Calculated properties

PBE run on Ga4Bi3Sb (I4mm) finished: bulk modulus B_0 = 34 GPa
PET-OMAD-S+D3(BJ) (machine-learned potential) run on ZrBr₄ (P2/c, No. 13) finished: mean atomic volume = 29 Å³ per atom
PBE run on SnGeO4 (Cmmm) finished: Voigt–Reuss–Hill shear modulus = 98.82 GPa, VRH-averaged elastic modulus E = 252.3 GPa
LDA run on pyrochlore Ir₂Pb₂O₇, neutral O vacancy (4-fold site), supercell size: 44 atoms, reference: pure elements (remark: doubtful: it includes the strain energy of another functional's geometry) finished: ΔE_f = 1.0 eV
r²SCAN run on Zn₃SO₂ (Cmc2₁, No. 36) finished: calculated minimum direct band gap = 1.843 eV
LAK run on Ba₂SnTiO₆ (Fm3̄m, No. 225), substitutional Hf impurity at the Sn site, 1 in every 4 substituted (remark: doubtful: it includes the strain energy of another functional's geometry) finished: substitution energy E_sub = -6.1 eV
PBEsol run on YSc₂Ga₂N₅ (R3̄m, No. 166), substitutional Al impurity at the Ga site, 1 in every 6 substituted finished: substitution energy E_sub = -2.0 eV
optB86b-vdW run on WMoS₂Se₂ (P3m1, No. 156) finished: calculated maximum gap around the Fermi energy = 0.619 eV, calculated ε(lowest unoccupied) − ε(highest occupied) = 0.619 eV; vs experiment: WMoS2Se2 (alloy, P63/mmc): optical gap = 1.74 eV (nanostructure, UV-Vis absorbance)
rev-vdW-DF2 run on Mg₂ZnPd (Fm3̄m, No. 225) finished: calculated band gap = 0.0 eV
HSE06@PBE run on ilmenite-type MgSnO3 (R-3), (11-20) surface, 10.5 Å film finished: calculated minimum direct band gap = 3.080 eV
PET-OMat-S (machine-learned potential) run on K₄CdAsP (R3m, No. 160) finished: speed of sound (shear waves, polycrystal) = 1.781 km s⁻¹, θ_D^el = 175.7 K
r2SCAN+D3(BJ) run on PtSTe (P3̄m1, No. 164), substitutional Cl impurity at the Te site, 1 in every 8 substituted finished: lattice parameter a = 3.759 angstrom, lattice parameter c = 10.46 angstrom, average nearest-neighbor distance at the 3-coordinate dopant site = 2.637 angstrom, change in average atomic volume = 2.219 %
PBEsol run on NbMoN2 (Imm2), S substituting for N (next to 4 Mo and 2 Nb), 12.5% S finished: N(E) within ~0.4 eV of E_F = 0.425 states/eV per atom
r²SCAN run on Cd₂ZnSeTe₂ (Imm2, No. 44) finished: enthalpy of formation = -0.6 eV/atom
r2SCAN+D4 run on In2GaAs3, (11-20) film, about 11 Å thick ({110} on the underlying cubic axes) finished: ionization potential = 5.2 eV
MACE-MPA-0 (machine-learned potential) run on CoPdGe2 (P21) finished: Voigt–Reuss–Hill shear modulus = 35.56 GPa, VRH-averaged elastic modulus E = 94.91 GPa
LDA run on SrMg₄Ti (P6̄m2, No. 187), neutral Ti-on-Mg antisite defect (next to 6 Mg), simulation box of 36 atoms finished: average outward relaxation of the first-neighbor shell around the defect = -0.053 angstrom, greatest distance moved by any host atom = 0.094 angstrom
PW91 run on VSnS2Se2, sheet finished: work function = 5.8 eV
PBEsol+D3(BJ) run on rhombohedral LaOF (R-3m), (0001) surface, 20.1 Å film finished: E_surf = 1.3 J m-2
PET-MAD-S 1.6 (machine-learned potential) run on PdTe (P4₂/m, No. 84), neutral Te-on-Pd antisite defect (site 2 of 3), 32-atom simulation cell, Te-rich chemical potentials finished: ΔE_f = 0.6 eV
MS2 run on NaC (I4₁/acd, No. 142), substitutional Sr impurity at the Na site, x_Sr = 12.5% finished: calculated maximum gap around the Fermi energy = 3.556 eV, calculated ε(lowest unoccupied) − ε(highest occupied) = 0.000 eV
HSE06@PBE run on GeS(112̄0) surface (R3m, No. 160), 7.5-Å-thick slab finished: calculated minimum direct band gap = 1.464 eV; vs experiment: bulk GeS (Pnma): smallest direct gap = 1.6 eV (single crystal, room-temperature absorption)
r2SCAN+D3(BJ)-ATM run on Cu₂GaAlO₄(112̄0) surface (P3̄m1, No. 164), 5.9-Å-thick slab finished: EA = 3.5 eV
HSE06 run on W₃SeS₅, 2D sheet (remark: doubtful) finished: ionization potential = 6.1 eV
r2SCAN+rVV10 run on BaIn4, (100) film, about 7 Å thick, with Li for the outermost In (remark: doubtful) finished: N(E) within ~0.2 eV of E_F = 0.600 states/eV per atom
LDA run on Ti₄CN₃ (Pm3̄m, No. 221) finished: mean atomic volume = 9 Å³ per atom
PBEsol run on MoIrO₄ (P2₁/c, No. 14) finished: N(E) within ~0.4 eV of E_F = 0.366 states/eV per atom, near-E_F spin polarization = 40.50 %
GFN1-xTB (tight binding) run on TiSSe (P-3m1), neutral Ti vacancy (next to 6 S), 24-atom cell (remark: doubtful: it relaxed to a cell whose proportions differ from the given one's by over 8%) finished: N(E) within ~0.4 eV of E_F = 0.993 states/eV per atom
r²SCAN run on Ga6N5P (P3m1), C substituting for N (site 2 of 5), 1 in 15 finished: N(E) within ~0.4 eV of E_F = 0.036 states/eV per atom
HSE06 run on rokühnite (H₄FeO₂Cl₂) finished: net magnetization = 0.4 μB/atom; vs experiment: saturation moment per atom = 0.4722 μB (in a saturating field, 4 K, static-field magnetization)
r2SCAN+D4 run on MgZnTe2 (R3m), (11-20) surface, 8.8 Å film finished: ionization potential = 5.8 eV
SevenNet-0+D3(BJ) (machine-learned potential) run on ZnSnO₃ (C2/m, No. 12) finished: mean atomic volume = 13 Å³ per atom